Task: estimate the PBEsol result for TiFe2Ni3O8 (C2/m) (remark: doubtful).
Answer: cell volume per atom 9.5 Å³/atom

Q: What does rigid-ion Morse (force field) give for ZrMg₄GeO₈ (I4̄, tetragonal)?
A: The cell volume per atom is 13.3 Å³/atom.

Q: What does PBE give for HfSiC₂ (P3m1, trigonal)?
A: The cell volume per atom is 13.3 Å³/atom.

Task: estimate the rigid-ion Morse (force field) result for MgSiO₃ (C2/m, monoclinic).
Answer: cell volume per atom 9.5 Å³/atom
When MgSiO3 (Pbca) is measured, the volume is 10.41 Å³/atom (diffraction).

Q: What does PBE give for Li₃As (lithium arsenide) (Fm3̄m, cubic)?
A: The cell volume per atom is 14.6 Å³/atom.
When Li3As (P63/mmc) is measured, the volume is 16.27 Å³/atom (diffraction).

Q: What does PBE give for the Al-Cu compound AlCu (R3̄m, rhombohedral)?
A: The cell volume per atom is 14.0 Å³/atom.
Experimentally, AlCu (C2/m) has a volume of 14.03 Å³/atom (diffraction).

Q: What does PBEsol give for the Mg-Ag compound MgAg (R3̄m, rhombohedral)?
A: The cell volume per atom is 18.1 Å³/atom.
Experiment gives MgAg (Pm-3m) a volume of 18.00 Å³/atom (diffraction).

Q: What does PBEsol give for La2Zn6Pb3Si (P-6m2)?
A: The cell volume per atom is 22.0 Å³/atom.

Q: What does PBEsol give for Cr₂PAs (Pmn2₁, orthorhombic)?
A: The cell volume per atom is 12.7 Å³/atom.

Task: estimate the r2SCAN result for Cd₄H₅F₃ (P4̄3m, cubic).
Answer: cell volume per atom 11.9 Å³/atom

Task: estimate the PBEsol+D3 result for MgSn₃O₄ (magnesium tin oxide) (I4mm, tetragonal).
Answer: cell volume per atom 16.7 Å³/atom

Task: estimate the PBE result for Al₂CS (R3̄m, rhombohedral).
Answer: cell volume per atom 12.2 Å³/atom

Task: estimate the revPBE+D3(BJ) result for SnGeO₄ (F222, orthorhombic).
Answer: cell volume per atom 12.5 Å³/atom

Task: estimate the r2SCAN result for PTaO₄ (Cmmm, orthorhombic).
Answer: cell volume per atom 9.5 Å³/atom

Task: estimate the PBE result for Ca₈P₂SbAsI₄ (P1̄, triclinic).
Answer: cell volume per atom 31.8 Å³/atom

Q: What does LDA give for ScYSi₂O₇ (C2, monoclinic)?
A: The cell volume per atom is 11.8 Å³/atom.

Task: estimate the MACE-MPA-0 (machine-learned potential) result for GaAlO3 (R3c).
Answer: cell volume per atom 9.3 Å³/atom

Q: What does MACE-MPA-0+D3(BJ) (machine-learned potential) give for SrPbZr₂O₆ (strontium lead zirconium oxide) (P4mm, tetragonal)?
A: The cell volume per atom is 14.8 Å³/atom.

Task: estimate the PBE result for MgLa6Pb (P1).
Answer: cell volume per atom 34.0 Å³/atom

Task: estimate the PBE result for Al₅GaSb₅As (Pmm2, orthorhombic).
Answer: cell volume per atom 29.0 Å³/atom

Q: What does PBEsol give for orthorhombic PtSi (Pnma)?
A: The cell volume per atom is 14.8 Å³/atom.
When it is measured, the volume is 14.79 Å³/atom (diffraction).

Task: estimate the PBEsol result for Sn₄S₅TeSe₂ (Cm, monoclinic).
Answer: cell volume per atom 25.1 Å³/atom

Task: estimate the LDA result for zinc-blende InSb (F-43m).
Answer: cell volume per atom 33.8 Å³/atom
In the lab, it shows a volume of 33.98 Å³/atom (diffraction).

Q: What does PET-MAD-S 1.6+D3(BJ) (machine-learned potential) give for AgInW₂O₈ (silver indium tungsten oxide) (P2/c, monoclinic)?
A: The cell volume per atom is 12.4 Å³/atom.
Experiment gives it a volume of 12.95 Å³/atom (diffraction).

Q: What does r2SCAN give for Hf₃ZrTi₂N₆ (hafnium zirconium titanium nitride) (C2/m, monoclinic)?
A: The cell volume per atom is 11.0 Å³/atom.

Task: estimate the PBEsol result for InGaN₂ (indium gallium nitride) (P3m1, trigonal).
Answer: cell volume per atom 13.4 Å³/atom

Task: estimate the PBE result for Au₂PTe₃I₂ (Pm, monoclinic).
Answer: cell volume per atom 30.6 Å³/atom

Task: estimate the PBEsol result for InGaAl2S6 (Pm).
Answer: cell volume per atom 22.8 Å³/atom

Q: What does MACE-MPA-0 (machine-learned potential) give for FeCo2Pt3 (P4/mmm)?
A: The cell volume per atom is 13.7 Å³/atom.

Task: estimate the PBE result for Si₃GeSn₂ (P3m1, trigonal).
Answer: cell volume per atom 25.9 Å³/atom

Q: What does LDA give for Ruddlesden-Popper PbBa₂O₄?
A: The cell volume per atom is 17.3 Å³/atom.
When it is measured, the volume is 17.44 Å³/atom (diffraction).

Task: estimate the PET-OMat-S (machine-learned potential) result for fcc Cd.
Answer: cell volume per atom 22.7 Å³/atom
Experimentally, Cd (P63/mmc) has a volume of 21.59 Å³/atom (diffraction).